Simulation summary

HSE06 run on Hf2TiNb3O9N3 (P21) finished: volume per atom = 10.5 Å³ per atom
HSE06 run on RuBe4Si (F-43m) finished: computed smallest direct gap = 0.40 eV
Boltzmann equation in r2SCAN, with Ag's mass set to 63.5 run on CuAgP4 (P21), temperature: 300, mass of: Ag, mass: 63.5 finished: average lattice thermal conductivity at 300 K (BTE, r2SCAN) with the atomic mass of one element changed = 0.92 W/(m·K), lattice thermal conductivity along the most conductive direction at 300 K (BTE, r2SCAN, atomic mass of one element changed) = 1.23 W/(m·K), minimum over directions of the lattice thermal conductivity κl at 300 K from r2SCAN Boltzmann transport with mass substitution on one element = 0.58 W/(m·K), κL,max/κL,min at 300 K (r²SCAN, BTE, mass of one element modified) = 2.10, direction-averaged κL at 300 K without isotope scattering (r2SCAN phonon BTE, modified atomic mass for one element) = 0.92 W/(m·K), mean fractional linewidth ⟨Γ/ω⟩ at T = 300 K from the phonon BTE (r2SCAN, one element assigned a different mass) = 4.20 %
r2SCAN run on Hf7TiO16 (P1) finished: electronic dielectric permittivity εel (r2SCAN meta-GGA) = 4.94
r2SCAN run on ThNi2Si2 (P4/nmm) finished: formation enthalpy = -0.87 eV atom⁻¹
r2SCAN run on NbVO5 (Pnma) finished: magnetic moment = 0.00 μ_B/atom
r2SCAN run on V2SiO5 (P-1) (remark: the crystal is unstable) finished: −ΔE_rxn with H2O(s) = 0.30 eV per molecule
PBEsol run on ScRhAl2 (Cmcm) finished: magnetic moment = 0.00 μ_B/atom
r2SCAN+D4 run on AuI (Cmcm) finished: volumetric mass density = 7.77 g cm⁻³, energy above the lowest-energy combination of other phases = 43 meV per atom; vs observed: AuI (P42/ncm): density = 8.25 g/cm³ (293 K, pycnometry)
r2SCAN run on BaRuO4 (Pnma) finished: volumetric mass density = 5.06 g cm⁻³, energy above the lowest-energy combination of other phases = 18 meV per atom, cohesive energy = 5.08 eV atom⁻¹
r2SCAN run on LaGaN2 (P4/nmm) finished: magnetic moment = 0.00 μ_B/atom
r2SCAN+rVV10 run on Tl3PbZrTe4I (P41) finished: magnetic moment = 0.00 μ_B/atom
r2SCAN+rVV10 run on (2 1 0)-oriented CsSbCl3 surface (Pm-3m) finished: WF = 3.83 eV
r2SCAN run on VFe6Co (I4/mmm) finished: formation enthalpy = -0.11 eV atom⁻¹
r2SCAN+U run on (0 1 0)-oriented Lu3BiMo2O12 surface (P-1) finished: E_surf = 0.83 J m⁻²
r2SCAN+U run on La3Ga3Cr2O12 (Ia-3d) finished: formation enthalpy = -2.90 eV atom⁻¹
r2SCAN run on (0 1 3)-oriented MnRuSn surface (Pnma) finished: WF = 4.49 eV
r2SCAN run on ReRh3Be16Al4 (P-43m) finished: volume per atom = 9.5 Å³ per atom
r2SCAN with independent particles and HSE06's gap run on Mg2AsI6Br (P-1) finished: Abbe's number = 13.2, spread in the absorption edge across light polarizations = 0.12 eV, high-frequency dielectric constant ε∞ in the independent-particle approximation = 3.74, photovoltaic efficiency limit for an absorber thickness of 500 nm = 1.9 %, α at λ = 589 nm = 0.00 per μm
r2SCAN+U run on (0 1 0)-oriented BaNiO2 surface (Cmcm), nonmagnetic calculation finished: E_surf = 0.66 J m⁻²
MPB, on r2SCAN with the gap of HSE06 run on ScSbS3 (Pna21), gap: HSE06, wavelength: 1310, height: 262 finished: minimum waveguide pitch (two guides, λ = 1310 nm) = 1014 nm
r2SCAN run on rock-salt LuN finished: volume per atom = 13.3 Å³ per atom; vs observed: volume = 13.53 Å³/atom (diffraction)
r2SCAN run on CuCrO2 (R-3m), temperature: 300 (remark: without scattering by spins) finished: phonon thermal conductivity κph in the direction where it is highest, from the Boltzmann equation with r2SCAN at 300 K = 80.26 W/(m·K), isotopically pure average lattice thermal conductivity at 300 K (r2SCAN, BTE) = 68.99 W/(m·K), aa component of the lattice thermal conductivity tensor at 300 K (BTE with r2SCAN force constants) = 60.08 W/(m·K), r2SCAN lattice thermal conductivity κL in the b direction at 300 K from the phonon Boltzmann equation = 60.08 W/(m·K), κL,c(300 K) from DFT (r2SCAN) + phonon BTE = 80.26 W/(m·K); vs observed: thermal conductivity = 5.5 W/(m K) (polycrystal, 300 K)
HSE06 run on Ge6W8Mo3As6Te5Se2S15 (P3) finished: computed band gap = 0.81 eV